First-principles data

ZrPt2Cu [I4/mmm, no. 139], on the lattice of TiPt2Cu by DFT (PBEsol) → resistivity times mean free path, ρλ (in the basal plane) 16.66 10⁻¹⁶ Ω m², resistivity times mean free path, ρλ (along c) 8.099 10⁻¹⁶ Ω m²
ScZnAu4 [Cmmm, no. 65] by DFT (PBEsol) (remark: without LO-TO splitting) → highest zone-center phonon 232 cm-1
AgBiSeF2 [Cmcm, no. 63] by PBE0+SOC → calculated band gap 3.26 eV
Nb2MoRu9 [P-3m1, no. 164] by DFT (PBEsol) → density of states within about 0.4 eV of the Fermi level 1.042 states/eV per atom
NiTe [R-3m], +2% uniaxial strain along [1-100] by DFT-LDA → volume 20.1 Å³/atom [measured: unstrained NiTe (P63/mmc): volume = 18.45 Å³/atom (diffraction)]
In4Ga3P3As4 [R3m, no. 160], -3% uniaxial strain along [0001] by r2SCAN meta-GGA (remark: without LO-TO splitting) → highest zone-center phonon 375 cm-1
Zr4NiCu [I422, no. 97] by DFT (PBEsol) → lowest optical phonon at the zone centre (negative if imaginary) 112.3 cm⁻¹
KAg2PSe4 [I-42m], on the lattice of KAg2PS4 by HSE06 hybrid DFT → mean distance to the nearest neighbour 2.388 Å, mean distance from the Se site to its first shell of neighbours 2.170 Å
ordered Rb1.5K0.5S [P-4m2, no. 115] by DFT (PBEsol) → lowest optical phonon at the zone centre (negative if imaginary) 52.24 cm⁻¹, mean electronic relative permittivity 3.247, long-wavelength refractive index (mean over directions) 1.802, birefringence (extraordinary less ordinary index) 0.001
ordered Hg0.5Zn0.5Se [P6_3mc, no. 186] by HISS → calculated smallest direct gap 1.086 eV
NaLiS [F-43m] by RPA@r2SCAN → formation energy -1.41 eV/atom
Bi5SbWO12 [P1] by DFT (PBEsol) (remark: doubtful) → electron effective mass 0.80 m_e
GeBi2Te4 [R-3m, no. 166] by GFN1-xTB (tight binding) → volume 28.1 Å³/atom [measured: volume = 29.61 Å³/atom (diffraction)]
NiAuIn [F-43m] by PET-OMat-S (machine-learned potential) → shear modulus (Hill average) 19.98 GPa, Young's modulus (Hill average) 56.20 GPa, elastic constant C11 128.2 GPa, elastic constant C12 86.16 GPa, elastic constant C44 19.30 GPa, Poisson's ratio (Hill average) 0.406
Sn2PtS4Se2 [P3m1, no. 156], on the lattice of Ti2PtS4Se2 by r2SCAN+D3(BJ) → mean distance to the nearest neighbour 2.494 Å, mean distance from the Sn site to its 6 nearest neighbours 2.546 Å
MgZn4O5 [I4/mmm], -0.75% biaxial strain in the (100) plane by PET-OMAD-S (machine-learned potential) → mean lattice thermal conductivity at 300 K 8.071 W/(m K), lattice thermal conductivity across the c axis at 300 K 8.644 W/(m K), mean lattice thermal conductivity at 300 K with a single isotope of each element 8.150 W/(m K)
SnO [Pmn2_1, no. 31], +2.25% shear strain between [100] and [010] by HSE06 hybrid DFT → calculated band gap 2.08 eV [measured: unstrained SnO (P4/nmm): band gap = 0.7 eV]
LiSrAs [P-6m2, no. 187], on the lattice of LiBaAs by SCAN → calculated smallest direct gap 1.090 eV
MnRuZn4 [P4/mmm, no. 123] by DFT (PBEsol) (remark: without LO-TO splitting) → highest zone-center phonon 250 cm-1
ordered SnTe0.5S0.75Se0.75 [P3m1, no. 156] by r2SCAN+D3(BJ) → electron effective mass 0.35 m_e
Cs2PbBr2ClI [I4mm, no. 107] by PET-OMAD-S (machine-learned potential) → formation energy -1.51 eV/atom
CsKS [F-43m, no. 216] by DFT (PBEsol) → lowest optical phonon at the zone centre (negative if imaginary) 90.22 cm⁻¹, mean electronic relative permittivity 3.423, long-wavelength refractive index (mean over directions) 1.850, birefringence (extraordinary less ordinary index) 0.000
InAl2P2As [Imm2, no. 44] by r2SCAN meta-GGA → bulk modulus 79 GPa
Sc4InSnC2 [P-6m2, no. 187] by DFT (PBEsol) (remark: without LO-TO splitting) → highest zone-center phonon 544 cm-1
VNi [P2_1/m, no. 11], -1.6% uniaxial strain along [010] by HSE06 hybrid DFT → lowest optical phonon at the zone centre (negative if imaginary) 130.0 cm⁻¹
LaY2TiO [P4/mmm, no. 123], on the lattice of LaY2ZrO by DFT (PBEsol) → magnetic moment 0.08 μB/atom
Ca2AuCuP2 [P-6m2, no. 187], +1% biaxial strain in the (10-10) plane by DFT (PBEsol) → volume 19.4 Å³/atom
chalcopyrite CdGeP2 [I-42d, no. 122], +1% biaxial strain in the (001) plane by DFT (PBEsol) (remark: without LO-TO splitting) → highest zone-center phonon 374 cm-1
Ag2CdSnS2Se2 [C2] by r2SCAN meta-GGA → formation energy -0.44 eV/atom
TlInBr2Cl [P1] by r2SCAN meta-GGA (remark: doubtful) → hole mass (harmonic mean over directions) 0.893 m_e
gurimite (Ba3V2O8), at 12 GPa by r2SCAN+SOC → volume 14.1 Å³/atom [measured: Ba3V2O8 (R-3m) at ambient pressure: volume = 15.70 Å³/atom (diffraction)]
Ni8Sn [I4/mmm] by r2SCAN+rVV10 → formation energy -0.02 eV/atom